Simulation summary

## triclinic BaGa2GeSe6 (BGGSe) [P1]
r2SCAN+rVV10 results
calculated minimum direct energy gap: 2.38 eV
measured: BaGa2GeSe6 (R3): band gap = 2.38 eV